Calculated properties

ZrO2 (space group P42/nmc), +1.5% shear strain between [001] and [100] / GW (G0W0 from PBE) / computed band gap: 5.5 eV; vs experiment: unstrained ZrO2 (tetragonal, P42/nmc): band gap = 5.8 eV
tetragonal Nb2MgO6 (space group P4_2/mnm) / GGA-PBE / computed band gap: 2.2 eV; vs experiment: Nb2MgO6 (Pbcn): optical gap = 4.2 eV (single crystal, 15 K, optical absorption edge)
Ge2SbAsTe5 (space group P3m1) / HSE06@PBE (remark: doubtful: the step to a band edge, which was taken from another method's bands, may not hold here) / computed band gap: 0.3 eV
hexagonal CdAg2 (space group P6_3/mmc), on the lattice of Cu2Cd / GGA-PBEsol / computed band gap: 0.0 eV
orthorhombic SnGeSe2 (space group Pmc2_1), -1.5% uniaxial strain along [100] / rVV10 / computed band gap: 0.6 eV
wurtzite MgTe, -2.4% biaxial strain in the (0001) plane / LDA / computed band gap: 2.2 eV; vs experiment: unstrained MgTe (β, wurtzite, P63mc): band gap = 3.49 eV (direct)
HfNb5N6 (space group P-6m2), +2.4% uniaxial strain along [11-20] / GGA-PBEsol / computed band gap: 0.0 eV
CdI2-type HfS2, +1% uniaxial strain along [1-100] / HSE06@PBE / computed band gap: 1.7 eV; vs experiment: unstrained HfS2 (P-3m1): band gap = 1.96 eV
TaBiSe4, two-dimensional (2D) nanosheet / LDA (VWN) / computed band gap: 0.0 eV
NiFe (space group P4/nmm), +1% biaxial strain in the (110) plane / GGA-PBEsol / computed band gap: 0.0 eV
GeSn2N4 (space group Pm), at 6 GPa / HSE06+D3(BJ) / computed band gap: 1.9 eV
rhombohedral Ge5SiN8 (space group R-3m) / PBE0@PBE / computed band gap: 4.1 eV